r2SCAN run on Ce3Pb2Sn5 [Cmmm, #65] finished: bandgap calculated with spin–orbit coupling (SOC) = 0.00 eV
r2SCAN run on InNb6Te3Se5 [P-6, #174] finished: bandgap calculated with spin–orbit coupling (SOC) = 0.00 eV
HSE06 run on PtAsO4 [I4_1md, #109] finished: bandgap calculated with spin–orbit coupling (SOC) = 0.00 eV
HSE06 run on MgZn7Se8 [F-43m, #216] finished: bandgap calculated with spin–orbit coupling (SOC) = 2.35 eV
r2SCAN run on Hf4Rh12P [Im-3m] finished: bandgap calculated with spin–orbit coupling (SOC) = 0.00 eV
r2SCAN run on Nb8Ir [Fmmm, #69] finished: bandgap calculated with spin–orbit coupling (SOC) = 0.00 eV
r2SCAN run on Ca2TlN [Cmcm, #63] finished: bandgap calculated with spin–orbit coupling (SOC) = 0.00 eV
r2SCAN+rVV10 run on La4YTe5 [I4/m] finished: bandgap calculated with spin–orbit coupling (SOC) = 0.00 eV
HSE06 run on NaAcAu2P2 [P-3m1] finished: bandgap calculated with spin–orbit coupling (SOC) = 0.00 eV
r2SCAN run on URhSi [Pnma] finished: bandgap calculated with spin–orbit coupling (SOC) = 0.00 eV; vs measured: band gap = 0 eV (a metal, no gap)
r2SCAN run on Ba3Bi2ThO9 [P-3m1, #164] finished: bandgap calculated with spin–orbit coupling (SOC) = 0.00 eV
r2SCAN run on TaRu2P [Cmcm] finished: bandgap calculated with spin–orbit coupling (SOC) = 0.00 eV
r2SCAN run on Ta4BP [P4/mcc, #124] finished: bandgap calculated with spin–orbit coupling (SOC) = 0.00 eV
r2SCAN+rVV10 run on Sr2La4Sb3N2 [I4/mmm, #139] finished: bandgap calculated with spin–orbit coupling (SOC) = 0.00 eV
r2SCAN run on SrRh6Sn3Sb [P-6m2, #187] finished: bandgap calculated with spin–orbit coupling (SOC) = 0.00 eV
r2SCAN run on HfZrCoIr [F-43m, #216] finished: bandgap calculated with spin–orbit coupling (SOC) = 0.00 eV
r2SCAN run on Sr2Rh3IrSn4 [P-4m2, #115] finished: bandgap calculated with spin–orbit coupling (SOC) = 0.00 eV
r2SCAN run on Hf2Fe2Ir2ZnAl [P-4m2, #115] finished: bandgap calculated with spin–orbit coupling (SOC) = 0.00 eV
r2SCAN run on Y3PtZn3 [Imm2, #44] finished: bandgap calculated with spin–orbit coupling (SOC) = 0.00 eV
r2SCAN run on Ca2RhAu3Ga4 [P-4m2, #115] finished: bandgap calculated with spin–orbit coupling (SOC) = 0.00 eV
r2SCAN run on ZrMnAu4 [P4/mmm, #123] finished: bandgap calculated with spin–orbit coupling (SOC) = 0.00 eV
r2SCAN run on ZrPo [P6_3/mmc, #194] finished: bandgap calculated with spin–orbit coupling (SOC) = 0.00 eV
r2SCAN run on LaCuSb [P63/mmc] finished: bandgap calculated with spin–orbit coupling (SOC) = 0.00 eV
HSE06 run on Ag2MgTeS4 [Imma, #74] finished: bandgap calculated with spin–orbit coupling (SOC) = 0.00 eV